BiKTe$_2$ (No. 166) by PBE → ΔE$_f$ -0.62 eV atom⁻¹
AlInSc$_2$N$_4$ (No. 166), +1% uniaxial strain along [0001] by PBEsol → static k value 37.7
SnKCsCl$_6$ (No. 216), -2.4% uniaxial strain along [001] by rev-vdW-DF2 → V/N 29.5 Å³ per atom
ordered Hf$_{0.5}$Zr$_{0.5}$N (No. 123) by PW91 → electronic density of states near the Fermi level (within about 0.2 eV) 0.309 states/eV per atom, Fermi velocity averaged over the Fermi surface 10.07 10⁵ m/s
Nb$_2$ScRbO$_6$ (No. 121), on the lattice of RbScRu2O6 by PBEsol → mean nearest-neighbour (NN) spacing 2.043 angstrom, average nearest-neighbor distance at the 6-coordinate Nb site 1.989 angstrom
InYN$_2$ (No. 12), C2/m order by PBEsol → energy per atom referenced to the Cm atomic arrangement 20.78 meV per atom
potassium tetrafluorocuprate(II) (No. 14) by r2SCAN → volumetric mass density 3.232 g/cm³, mean nearest-neighbour (NN) spacing 2.099 angstrom, b lattice parameter 9.963 angstrom, unit-cell edge length c 6.265 angstrom, average nearest-neighbor distance at the 7-coordinate K site 2.662 angstrom [measured: K2CuF4 (tetragonal): density 3.31 g/cm³ (298 K, X-ray density)]
MoWS$_2$Se$_2$ (No. 187) by MACE-MPA-0+D3(BJ) (machine-learned potential) → softest optical mode frequency at q = 0 (negative if unstable) 19.28 1/cm
B2 RuSc, at 8 GPa by PBEsol → electronic density of states near the Fermi level (within about 0.2 eV) 0.859 states/eV per atom, Fermi velocity averaged over the Fermi surface 5.443 10⁵ m/s, m.p. 2270 K [measured: RuSc (Pm-3m) at ambient pressure: melting point 2033 K (thermal analysis and Pirani-Alterthum method)]
double perovskite Pb$_2$MgTeO$_6$ (No. 225) by LDA → computed E$_g$ 2.09 eV
NiIrGeSi (No. 31), +4.5% shear strain between [010] and [001] by PBEsol → electronic density of states near the Fermi level (within about 0.2 eV) 0.195 states/eV per atom, strain-induced change in total energy 11.76 meV per atom, τ$_{shear}$ 6.025 GPa
InGaAlP3 (Cm), at 4 GPa by RPBE+D3 → V/N 21.4 Å³ per atom
CuNiIr$_2$ (No. 187) by PBE → V/N 13.3 Å³ per atom
cubic silver oxide (No. 224), +1.5% uniaxial strain along [110] by PBEsol → softest optical mode frequency at q = 0 (negative if unstable) 41.13 1/cm
NbNa$_2$AsO$_6$ (No. 155) by PBE0 → computed E$_g$ 3.93 eV
Os6GeAs (R-3m) by PET-OMat-S (machine-learned potential) → V/N 15.0 Å³ per atom
MnSe$_2$O$_6$ (No. 14), +1.5% uniaxial strain along [001] by PET-OMat-S (machine-learned potential) → V/N 14.8 Å³ per atom
BaPbHfZrO6 (I-4) by r2SCAN → reciprocal of the direction-averaged inverse hole effective mass 1.180 m_e
SnSrO$_2$ (No. 99) by LDA (remark: doubtful: the cell is unstable against strain in DFT) → C11 103.6 GPa, C12 125.5 GPa, C13 54.78 GPa, C33 51.40 GPa, C44 34.56 GPa
LaBi2ScO6 (R3) by PET-OMat-S (machine-learned potential) → G$_H$ 23.01 GPa, VRH-averaged elastic modulus E 62.83 GPa, C11 127.7 GPa, C12 92.22 GPa, C13 43.15 GPa, C33 106.2 GPa
CuLi$_2$Sb (No. 216), -1% biaxial strain in the (001) plane by revPBE → V/N 16.4 Å³ per atom
PbSe, sheet, +1% uniaxial strain in its plane, at right angles to a shortest lattice vector by revPBE → reciprocal of the direction-averaged inverse hole effective mass 0.125 m_e
corundum-type indium oxide, +4.5% shear strain between [1-100] and [0001] by LDA → computed E$_g$^dir 1.138 eV [measured: unstrained In2O3 (Ia-3): band gap 2.61 eV]
TaZrN$_2$ (No. 164) by PBEsol → ΔE$_f$ -1.33 eV atom⁻¹